First-principles data

* HgHfBr6 [R-3, no. 148]: r2SCAN minimum optical phonon frequency ω_min at the Γ point (imaginary modes negative) 22.91 cm⁻¹, average high-frequency dielectric constant 5.177, n∞ (orientational average) 2.275
* HfSnO4 [C2/c, no. 15], (100) in-plane biaxial strain of +0.75%: MACE-MPA-0 (machine-learned potential) average volume per atom 12 A^3/atom
* ordered Mg0.5Cd0.5SnAs2 [I-4, no. 82]: HSE06 theoretical Eg^dir 0.776 eV, harmonic average of the effective mass of holes over crystal directions 0.138 m_e
* BaZnO2 [Cmcm], -0.5% biaxial strain in the (001) plane: PET-OMAD-S (machine-learned potential) average volume per atom 15 A^3/atom [lab value: unstrained BaZnO2 (P3121): volume 17.00 Å³/atom (diffraction)]
* HfPtSe3Te [P3m1, no. 156]: HSE06+D3(BJ) E_f -1.0 eV per atom
* Zr2Ta2C3Si [Imm2, no. 44]: rev-vdW-DF2 N(E) within ~0.2 eV of EF 0.280 states/eV per atom
* AlO [I4/mmm]: LMBJ theoretical bandgap 4.3 eV
* Zn4SSe2Te [I-42m]: PBEsol elastic tensor component C13 51.95 GPa, elastic tensor component C33 87.37 GPa, elastic tensor component C44 39.86 GPa, νH 0.304, aggregate compressional wave velocity VP 4.398 km/s, transverse sound velocity vt of the polycrystalline aggregate 2.335 km/s
* MgCu2O4 [I41/a, no. 88]: r2SCAN+D3(BJ) average volume per atom 9 A^3/atom
* Ca2AgSn [P4/mmm]: PBEsol elastic tensor component C33 68.57 GPa, elastic tensor component C44 33.38 GPa, direction-averaged Drude plasma frequency 5.439 eV, intraband plasma frequency ωp (E ∥ ab) 6.143 eV, ωp ∥ c 3.643 eV, direction-averaged resistivity scaling figure of merit (ρ0λ) 14.57 10⁻¹⁶ Ω m²
* Fr2PdH6 [Fm-3m, no. 225], 4 GPa: optB86b-vdW average volume per atom 17 A^3/atom
* ordered In1.5Ga0.5S1.5Se1.5 [R3, no. 146]: r2SCAN (remark: without LO-TO splitting) highest-frequency Γ mode without LO–TO splitting 287 cm⁻¹